NaZnP [P4/nmm] by PBEsol => V/N 18 Å3/atom
rock-salt InTe, under an applied pressure of 1 GPa by revTPSS => V/N 29 Å3/atom [experiment: InTe (Fm-3m) at ambient pressure: volume = 29.22 Å³/atom (diffraction)]
Cs$_2$AgInBr$_3$Cl$_3$ [Cmmm] by PBEsol => V/N 31 Å3/atom
FeB-type TiSi, biaxially strained by +3.6% in the (001) plane by PBEsol => V/N 15 Å3/atom
Cd$_4$Cr$_2$O$_7$ [P6$_3$/mmc] by PBE+U => V/N 14 Å3/atom
CdZnS2 [P3m1], +1.2% biaxial strain in the (10-10) plane by revPBE => V/N 24 Å3/atom
AlB$_2$N$_3$ [P3m1] by PBEsol => V/N 7 Å3/atom
TiNbN$_2$ [P4/mmm], biaxially strained by -1.6% in the (001) plane by optB86b-vdW => V/N 10 Å3/atom
Pb$_2$P$_2$S$_7$ [C2], uniaxial strain ∥ [001]: +1% by PET-OMat-S (machine-learned potential) (remark: doubtful: it relaxed to a cell whose proportions differ from the given one's by over 8%) => V/N 28 Å3/atom
Sr$_2$TiSnO$_6$ [I4/m] by MACE-MPA-0 (machine-learned potential) => V/N 13 Å3/atom
MgCdS2 [P3m1] by PBE => V/N 24 Å3/atom
ZrNbN$_2$ [P4/mmm], biaxially strained by +1.2% in the (001) plane by PW91 => V/N 12 Å3/atom
C7Si [P3m1] by PET-OMAD-S (machine-learned potential) => V/N 7 Å3/atom
Al$_6$P$_5$As [P$\bar{4}$m2], under an applied pressure of 2 GPa by GFN1-xTB (tight binding) => V/N 21 Å3/atom
CaCu$_5$ [P6/mmm], biaxially strained by +1% in the (0001) plane by PBEsol => V/N 15 Å3/atom
NbMo$_3$S$_7$Se [Pm], biaxially strained by +3% in the (001) plane by GFN1-xTB (tight binding) (remark: doubtful: it relaxed to a cell whose proportions differ from the given one's by over 8%) => V/N 18 Å3/atom